Computed values

| compound | symmetry | case | experimental value | functional | remark | result |
|---|---|---|---|---|---|---|
| NiBaC2 | P4/mmm, No. 123 | - | - | DFT-HSE06 | - | theoretical band gap Eg 0.0 eV |
| SnPtTh | F-43m, No. 216 | - | - | DFT-PBE | - | mean atomic volume 26 Å³ per atom |
| CoICl | Cc, No. 9 | - | - | DFT-r2SCAN | - | formation energy -0.6 eV per atom |
| barium magnesium carbonate | P63/m, No. 176 | - | - | DFT-r2SCAN | - | r2SCAN-calculated ε_inf 2.66 |
| Li4BN5 | Cmmm, No. 65 | - | - | DFT-r2SCAN | - | mean atomic volume 12 Å³ per atom |
| YNiAs | P-62m | - | - | DFT-r2SCAN | - | ρ 7.02 g/cm³; energy above the convex hull of competing phases 215 meV/atom; cohesive energy 4.88 eV per atom; total DOS at the Fermi energy 0.22 per eV per atom |
| FeLaN2 | P3121, No. 152 | double counting: following, kelvin: 1200 | - | PBEsol+DMFT at 1200 K, paramagnetic | - | paramagnetic DMFT band gap 0.3 eV; largest long-lived local moment of the paramagnet along a single axis from dynamical mean-field theory 4.0 μ_B; largest equal-time local moment along one axis in DMFT 4.08 μ_B |
| AuNi3As8 | R-3, No. 148 | - | - | DFT-r2SCAN | - | formation energy -0.2 eV per atom |
| PdRb2I5 | Cmmm, No. 65 | - | - | DFT-r2SCAN | - | mean atomic volume 44 Å³ per atom |
| KNaPbCl6 | P-31c | - | - | r²SCAN+rVV10 | - | net magnetization 0.0 Bohr magnetons per atom |
| (H3O)GeF5 | P21 | - | - | DFT-r2SCAN | - | formation energy -2.0 eV per atom |
| HfNF | Cc, No. 9 | - | - | DFT-r2SCAN | - | mean atomic volume 14 Å³ per atom |
| Sm4N | Pm-3m | - | - | DFT-r2SCAN | 4f moments left out | net magnetization 0.0 Bohr magnetons per atom |
| BePdSi | P-62m, No. 189 | - | - | DFT-r2SCAN | - | ρ 6.26 g/cm³; cohesive energy 4.25 eV per atom; total DOS at the Fermi energy 0.44 per eV per atom |
| Sn2O2F9 | Immm | - | - | DFT-PBE | - | ρ 3.61 g/cm³; energy above the convex hull of competing phases -45 meV/atom; cohesive energy 3.63 eV per atom |
| thallous arsenate | P63mc, No. 186 | - | - | DFT-PBE | - | ρ 7.03 g/cm³; energy above the convex hull of competing phases 35 meV/atom; cohesive energy 3.72 eV per atom |
| palladium(II) hexafluoropalladate(IV) | P42nm, No. 102 | - | - | DFT-r2SCAN | - | theoretical smallest direct gap 1.18 eV |
| InTaRu2 | Fm-3m, No. 225 | - | - | DFT-r2SCAN | - | formation energy -0.4 eV per atom |
| MnCo3N | Pm-3m | - | - | DFT-PBE | - | net magnetization 1.6 Bohr magnetons per atom |
| potassium chromate(V) | I-42m, No. 121 | - | - | DFT-r2SCAN | - | mean atomic volume 18 Å³ per atom |
| lutetium orthotantalate | I41/amd, No. 141 | - | LuTaO4 (P2/c): volume 11.92 Å³/atom (diffraction) | DFT-PBE | - | mean atomic volume 14 Å³ per atom |
| ZnMgS2 | P63mc, No. 186 | - | - | DFT-r2SCAN | - | net magnetization 0.0 Bohr magnetons per atom |
| LaFrS2 | R3m, No. 160 | - | - | r²SCAN+rVV10 | - | theoretical band gap Eg 3.0 eV |
| PbLiIF2 | P4mm, No. 99 | - | - | r²SCAN+rVV10 | - | formation energy -2.2 eV per atom |
| MgCdBF7 | R-3, No. 148 | - | - | r²SCAN+rVV10 | - | ρ 4.00 g/cm³; cohesive energy 4.71 eV per atom |
| Li2SnSe2 | P-3m1 | - | - | HSEsol | - | theoretical band gap Eg 1.5 eV |
| WOI3 | P42/mnm, No. 136 | - | - | r²SCAN+rVV10 | - | mean atomic volume 30 Å³ per atom |
| VMgGe | I4/mmm, No. 139 | - | - | DFT-r2SCAN | - | ρ 4.84 g/cm³; cohesive energy 3.69 eV per atom; total DOS at the Fermi energy 0.491 per eV per atom |
| NiRuF8 | C2/m | - | - | DFT-r2SCAN | the magnetic order is undecided | net magnetization 0.0 Bohr magnetons per atom |
| Pt2LuLi | Fm-3m, No. 225 | - | - | DFT-PBE | - | mean atomic volume 17 Å³ per atom |
| Ba3Er4O9 | R3 | - | - | DFT-HSE06 | 4f levels left out | theoretical smallest direct gap 5.07 eV |
| ZnNa2H4 | I-42d, No. 122 | - | - | DFT-r2SCAN | - | compression modulus 21 GPa |